{"compound": "Zn2STe", "space_group": "R3m", "system": "+5.4% shear strain between [0001] and [1-100]", "method": "DFT-HSE06", "calculated min. direct gap [eV]": 1.226, "E_strained − E_unstrained [meV/atom]": 5.504, "stress in shear [GPa]": 1.356}
{"compound": "Sc3InN4", "space_group": "#139", "system": "+2% [001] uniaxial strain", "method": "DFT-HSE06", "calculated min. direct gap [eV]": 1.824}
{"compound": "InGaN2", "space_group": "#122", "system": "biaxial ε_∥ = +1%, (001) plane", "method": "DFT-HSE06", "calculated min. direct gap [eV]": 1.408, "measured": "In0.5Ga0.5N (alloy, wurtzite, P63mc): band gap 1.75 eV (film, 295 K, optical absorption)"}
{"compound": "tetragonal SrHfO3", "system": "biaxial ε_∥ = +1.5%, (100) plane", "method": "HISS", "calculated min. direct gap [eV]": 6.428, "measured": "SrHfO3 (Pnma): band gap 6.1 eV (film, spectroscopic ellipsometry)"}
{"compound": "Mg2ZnCdSe4", "space_group": "Cm", "system": "+3% biaxial strain in the (010) plane", "method": "DFT-HSE06", "calculated min. direct gap [eV]": 2.248}
{"compound": "Ag2ZnGeS3Se", "space_group": "Cm", "method": "HLE16", "calculated min. direct gap [eV]": 1.435}
{"compound": "LiTaIrIn", "space_group": "#216", "method": "DFT-PBEsol", "calculated min. direct gap [eV]": 1.423}
{"compound": "KNaCdO2", "space_group": "C2/m", "system": "on the lattice of RbNaCdO2", "method": "rev-vdW-DF2", "calculated min. direct gap [eV]": 0.985}
{"compound": "HfAuGa", "space_group": "#216", "method": "HSEsol", "calculated min. direct gap [eV]": 1.280}
{"compound": "In2Al2P3As", "space_group": "#25", "method": "DFT-HSE06", "calculated min. direct gap [eV]": 1.888}
{"compound": "CdPt3O6", "space_group": "#65", "method": "DFT-HSE06", "calculated min. direct gap [eV]": 1.140}
{"compound": "RbSc2F7", "space_group": "#65", "method": "DFT-PBEsol", "calculated min. direct gap [eV]": 5.877}
{"compound": "Sb4O2S2TeSe", "space_group": "#8", "system": "+1% [010] uniaxial strain", "method": "GW (G₀W₀@r²SCAN)", "calculated min. direct gap [eV]": 1.349}
{"compound": "InGaPAs", "space_group": "#25", "method": "DFT-r2SCAN", "calculated min. direct gap [eV]": 0.716}
{"compound": "YSc2InN4", "space_group": "#47", "method": "DFT-r2SCAN", "calculated min. direct gap [eV]": 1.125}
{"compound": "Hg2Cd3S5", "space_group": "R3m", "method": "HSEsol", "calculated min. direct gap [eV]": 1.189}